DFT results

| Compound | Symmetry | System | Functional | Remark | Result | experiment |
|---|---|---|---|---|---|---|
| monoclinic ordered Sn0.5Ge0.5Si2N4 | No. 6 | +1.2% uniaxial deformation along [100] | GFN1-xTB (tight binding) | - | effective mass of electrons 1.46 m_e | - |
| orthorhombic ordered TaW0.5Mo0.5C2 | No. 38 | (010)-plane biaxial strain: +3% | PBEsol | - | cell volume per atom 11 Å³/atom | - |
| wurtzite InP | No. 186 | - | PBE | - | calculated band gap 0.5 eV | InP (P63mc): band gap = 1.42 eV (nanostructure, 300 K, photoluminescence) |
| MoWSe4 | P-3m1 | +1.2% uniaxial strain along [11-20] | PBE | - | hole effective mass mh* harmonically averaged over directions 0.892 m_e | - |
| rhombohedral ordered ZnSn0.5Ge0.5O3 | No. 146 | - | MACE-MPA-0+D3(BJ) (machine-learned potential) | - | cell volume per atom 11 Å³/atom | - |
| trigonal GeSb4Te7 | - | (0001)-plane biaxial strain: +2% | HSE06@PBE | doubtful: the step to a band edge, which was taken from another method's bands, may not hold here | calculated lowest direct bandgap 0.217 eV | - |
| Si4Ge2CSn | P3m1 | P3m1 order with 27% unlike pairs | PET-MAD-S 1.6 (machine-learned potential) | - | enthalpy of formation 0.3 eV atom⁻¹ | - |
| orthorhombic InSb | No. 63 | - | r2SCAN | - | ρ_calc 6.832 g/cm3; avg. NN distance rNN 2.968 Å; lattice parameter along the a axis 6.078 Å; lattice constant b 6.166 Å; lattice parameter c 18.41 Å; minimum distance from In to any other atom 3.019 Å | InSb (cubic, F-43m): density = 5.78 g/cm³ |
| rhombohedral O6Pb2SnTi | No. 160 | (0001)-plane biaxial strain: -1% | PBE | - | cell volume per atom 13 Å³/atom | - |
| orthorhombic ordered Sn0.5Ge0.5 | No. 22 | (100)-plane biaxial strain: -2.4% | GFN1-xTB (tight binding) | - | strain-induced change in total energy 16.12 meV/atom; mean in-plane stress σ∥ (positive = tensile) -5.636 GPa | - |
| cubic BaKNbO6Zr | No. 216 | - | PBEsol | without LO-TO splitting | ω_max(Γ) 838 1/cm | - |
| tetragonal GeHfO4 | No. 115 | - | GW (G0W0@PBE) | - | calculated band gap 2.1 eV | - |
| α-OTi | No. 12 | - | LDA | - | cell volume per atom 10 Å³/atom | volume = 10.80 Å³/atom (diffraction) |
| trigonal ordered W0.75Mo0.25STe | No. 156 | (0001)-plane biaxial strain: +1% | rev-vdW-DF2 | - | strain component in the direction normal to (0001) -0.549 % | - |
| W2Mo2S7Se | Pm | -1.5% biaxial strain in the (001) plane | MACE-MPA-0+D3(BJ) (machine-learned potential) | - | cell volume per atom 18 Å³/atom | - |
| wurtzite GaAs | P63mc | - | LDA | - | cell volume per atom 22 Å³/atom | GaAs (F-43m): volume = 22.59 Å³/atom (diffraction) |
| orthorhombic Ag2AuPd | No. 25 | under biaxial strain of -3% in the (001) plane, other dimensions fixed | EAM (force field) | - | strain-induced change in total energy 31.38 meV/atom; mean in-plane stress σ∥ (positive = tensile) -11.13 GPa | - |
| HfZrGe4Si2O16 | C2/m | -2.25% biaxial strain in the (001) plane | PBEsol | - | cell volume per atom 10 Å³/atom | - |
| orthorhombic Ag3Pt3SbSn | No. 25 | - | PBE | - | cell volume per atom 18 Å³/atom | - |
| orthorhombic HfO8Sn3 | No. 25 | - | HSE06@PBE | - | calculated lowest direct bandgap 2.970 eV | - |
| rhombohedral CoNi3Si8 | No. 166 | uniaxial [100] strain of +2%, laterally clamped | LDA | - | avg. NN distance rNN 2.297 Å; shortest Si–X distance (X in the first shell) 2.260 Å; maximum first-shell bond length around silicon 2.686 Å | - |
| TiTaRuCo | P4mm | - | PBEsol | - | net magnetic moment μ 0.4 Bohr magnetons per atom | - |
| Cs3Cu8Se6 | C2/m | - | vdW-DF-cx | doubtful | density of states within about 0.4 eV of the Fermi energy 0.238 states/eV per atom | - |
| InGaAlP3 | P3m1 | +2.25% biaxial strain in the (11-20) plane | PBE+D3(BJ) | - | hole effective mass mh* harmonically averaged over directions 0.258 m_e | - |